formula & symmetry & system & method & remark & result & measured \\
\hline
MgAg$_2$C$_2$O$_6$ & R$\bar{3}$ & - & PBEsol & - & single-crystal elastic constant C11 174.6 GPa; single-crystal elastic constant C12 78.45 GPa; single-crystal elastic constant C13 70.86 GPa; single-crystal elastic constant C33 93.85 GPa; single-crystal elastic constant C44 0.44 GPa & - \\
W2MoO9 & P-3m1 & +2.4% biaxial strain in the (11-20) plane & PBEsol & doubtful & m$_e$* 0.22 m_e & - \\
PZT 50/50 (Pb$_2$ZrTiO$_6$) & R3m & - & r2SCAN & doubtful: it includes the strain energy of another functional's geometry & energy difference ΔE with respect to the Pmm2 phase -1.65 meV atom⁻¹ & - \\
Al$_2$Ga & P$\bar{3}$m1 & -1.2% (0001) biaxial strain & LDA & - & average DOS within approximately ±0.2 eV of the Fermi level 0.388 states/eV per atom; mean Fermi velocity ⟨v$_F$⟩ 13.43 10⁵ m/s; E(ε) − E(0) 2.264 meV atom⁻¹ & - \\
hcp elemental silver & - & +2.4% (10$\bar{1}$0) biaxial strain & EAM (force field) & - & cell volume per atom 17.5 A^3/atom & unstrained Ag (P63/mmc): volume 17.81 Å³/atom (diffraction) \\
BiHfSrKO$_6$ & F$\bar{4}$3m & +1.5% (001) biaxial strain & r2SCAN & doubtful & hole effective mass m$_h$* harmonically averaged over directions 1.357 m_e & - \\
In2GaAl2P5 & R3m & +1% biaxial strain in the (10-10) plane & PET-MAD-S 1.6+D3(BJ) (machine-learned potential) & - & cell volume per atom 22.5 A^3/atom & - \\
magnesia (MgO) & - & sheet & LDA & - & average nearest-neighbor distance 1.967 Å; out-of-plane distance between the outermost atoms 0.000 Å; cell length a 2.781 Å; average distance from the Mg site to its 4 nearest neighbors 1.967 Å & - \\
alpha-boron & - & +1.5% [1$\bar{1}$00] uniaxial strain & PBEsol & - & E(ε) − E(0) 2.103 meV atom⁻¹; σ (uniaxial, tension positive) 6.393 GPa & - \\
ceria (cerium dioxide) & Fm$\bar{3}$m & -1% [110] uniaxial strain & HSE06 & - & calculated bandgap 3.44 eV & unstrained CeO2 (cubic, Fm-3m): band gap 3.2 eV \\
aluminium sulfide (Al$_2$S$_3$) & Cc & in the Ga$_2$S$_3$ lattice & HSE06@PBE & - & calculated min. direct gap 4.022 eV & unstrained Al2S3 (α, P61): band gap 4.1 eV (300 K) \\
Nb$_2$CN & P4/mmm & +3% [100] uniaxial strain & r2SCAN & - & average DOS within approximately ±0.2 eV of the Fermi level 0.441 states/eV per atom; mean Fermi velocity ⟨v$_F$⟩ 7.919 10⁵ m/s; E(ε) − E(0) 12.76 meV atom⁻¹; σ (uniaxial, tension positive) 11.92 GPa & - \\
ReO3-type scandium trifluoride & - & - & PET-OMat-S (machine-learned potential) & - & cell volume per atom 16.8 A^3/atom & volume 16.15 Å³/atom (300 K, diffraction) \\
Ga$_7$Fe$_2$ErCa$_2$ & R$\bar{3}$m & - & PBE & - & cell length a 5.446 Å; cell length c 25.83 Å & - \\
Ti$_2$NbHf$_3$C$_6$ & C2/m & +1% equibiaxial strain in (001), other strain components zero & PBE & - & average DOS within approximately ±0.4 eV of the Fermi level 0.207 states/eV per atom; E(ε) − E(0) 4.273 meV atom⁻¹; average in-plane normal stress (+ tensile, − compressive) 5.936 GPa & - \\
HfV2H4 & I41/a & -1.5% biaxial strain in the (001) plane & r2SCAN & - & calculated bandgap 0.00 eV & - \\
Re$_3$NbS$_4$Se$_4$ & P3m1 & - & PBE+D3(BJ) & - & heat of formation -0.47 eV atom⁻¹ & - \\
Ni$_8$CN & Fm$\bar{3}$m & - & MACE-MPA-0 (machine-learned potential) & - & cell volume per atom 10.2 A^3/atom & - \\
CdHgPtGd & F$\bar{4}$3m & +2.4% [111] uniaxial strain & PBE & - & total magnetic moment per atom 1.79 μ_B/atom & - \\
melilite-type MgBa$_2$Ge$_2$O$_7$ & - & - & LDA & - & m$_e$* 0.39 m_e & - \\
AuTe2Cl & Cmcm, orthorhombic & external pressure of 0.5 GPa & PBE & - & cell length a 4.106 Å; b-axis lattice constant 12.38 Å; cell length c 8.751 Å; D$_{calc}$ 7.280 g cm⁻³; average nearest-neighbor distance 2.829 Å; smallest first-neighbour distance of tellurium 2.713 Å & AuTe2Cl (Cmcm): a = 4.02, b = 11.867, c = 8.773 Å (diffraction, on the paper's own axes) \\
Sn3Ge4Si3 & Cm & - & PBEsol & doubtful: it relaxed to a cell whose proportions differ from the given one's by over 8% & heat of formation 0.10 eV atom⁻¹ & - \\
AlScLa$_2$O$_6$ & P4/mmm & - & MACE-MPA-0 (machine-learned potential) & - & cell volume per atom 12.3 A^3/atom & - \\
NbTaK$_2$O$_6$ & Amm2 & - & r2SCAN & - & cell length a 3.987 Å; b-axis lattice constant 7.975 Å; cell length c 8.086 Å; D$_{calc}$ 5.788 g cm⁻³ & - \\